Simulation summary

## rhombohedral HfZr4CN4 (R-3m), +3% uniaxial strain along [0001]
LDA results
volume per atom: 11.9 Å3/atom

## trigonal In4ScAlN6 (P3m1), at 10 GPa
PET-OMat-S (machine-learned potential) results
volume per atom: 14.0 Å3/atom

## cubic Cs2AuInBr6 (Fm-3m)
AM05 results
volume per atom: 33.2 Å3/atom

## monoclinic SnMoTe4 (P2/m)
r²SCAN+rVV10 results
volume per atom: 29.0 Å3/atom

## Ni3Cu3Sn2 (Pm), at 10 GPa
PBEsol results
volume per atom: 12.3 Å3/atom

## orthorhombic TbMn2OsSi4 (Cmcm)
PBE results
volume per atom: 14.4 Å3/atom

## hexagonal close-packed Al
EAM (force field) results
volume per atom: 17.0 Å3/atom
experiment: Al (Fm-3m): volume 16.41 Å³/atom (diffraction)

## Mg2SnSiO6 (Cm)
PBEsol results
volume per atom: 11.6 Å3/atom

## Ta3MoS7Se (P3m1)
r²SCAN+D3(BJ) results
volume per atom: 19.4 Å3/atom

## trigonal ordered In0.5Al0.5Sb (P3m1)
r²SCAN results
volume per atom: 32.3 Å3/atom

## monoclinic TiSn3S6Se2 (Cm)
MACE-MPA-0 (machine-learned potential) results
volume per atom: 23.9 Å3/atom

## trigonal Li2F (P-3m1)
r²SCAN results
volume per atom: 11.8 Å3/atom

## trigonal ordered Cd0.75Hg0.25S0.75Se0.25 (P3m1)
Stillinger-Weber (force field) results
volume per atom: 25.6 Å3/atom

## fluorite-type SnO2 (Fm-3m)
r²SCAN results
volume per atom: 10.8 Å3/atom
experiment: SnO2 (P42/mnm): volume 11.91 Å³/atom (diffraction)

## Ruddlesden-Popper Sr2ZrO4, -1.6% uniaxial strain along [001]
PBEsol results
volume per atom: 15.1 Å3/atom

## hexagonal NdFe3Ni2Zn (P63/mmc)
PBE results
volume per atom: 14.6 Å3/atom

## orthorhombic CuSiO3 (Pmn21)
PBE results
volume per atom: 14.4 Å3/atom
experiment: CuSiO3 (R-3): volume 15.50 Å³/atom (diffraction)

## orthorhombic Pb4C3Ge (Amm2), -3% biaxial strain in the (010) plane
BLYP results
volume per atom: 23.8 Å3/atom

## tetragonal VW4Si10 (I4/mmm)
PET-OMAD-S (machine-learned potential) results
volume per atom: 13.2 Å3/atom

## tetragonal ordered NaMnP0.25As0.75 (P4mm)
PET-OMat-S (machine-learned potential) results
volume per atom: 18.0 Å3/atom

## orthorhombic GaAlAsBi (Pmm2), -1% uniaxial strain along [001]
PBE results
volume per atom: 28.1 Å3/atom

## wurtzite ZnS (P63mc), started as wurtzite
r²SCAN results
volume per atom: 19.6 Å3/atom
experiment: volume 19.81 Å³/atom (diffraction)

## hexagonal Ho2Gd3Sn3 (P63/mcm)
PBE+U results
volume per atom: 29.1 Å3/atom

## wurtzite AlP (P63mc)
PBEsol results
volume per atom: 20.4 Å3/atom

## rhombohedral RuCo2NiSi4 (R-3m), -1.2% uniaxial strain along [11-20]
MACE-MPA-0 (machine-learned potential) results
volume per atom: 11.2 Å3/atom

## orthorhombic ordered NiP0.5As0.5 (Amm2), Amm2 order with 50% unlike pairs
MACE-MPA-0 (machine-learned potential) results
volume per atom: 13.6 Å3/atom

## rhombohedral ordered Cs0.5Li0.5NbO3 (R3)
LDA results
remark: doubtful: this method may have relaxed the cell to another structure than the given one
volume per atom: 16.3 Å3/atom

## trigonal Cs4Au6S5 (P31m)
PBEsol+D3(BJ) results
remark: doubtful: it relaxed to a cell whose proportions differ from the given one's by over 8%
volume per atom: 27.2 Å3/atom
experiment: volume 32.04 Å³/atom (diffraction)

## MnGe2 (I4/mcm)
PBEsol results
volume per atom: 14.2 Å3/atom

## rhombohedral LuAlO3 (R-3c)
PBE+D3(BJ) results
volume per atom: 10.1 Å3/atom

## orthorhombic ordered Cd0.25Zn0.75Te (Amm2), +2.4% uniaxial strain along [001]
bond-order (force field) results
volume per atom: 29.2 Å3/atom

## cubic Li4CoF7 (F-43m)
PET-OMat-S (machine-learned potential) results
volume per atom: 12.1 Å3/atom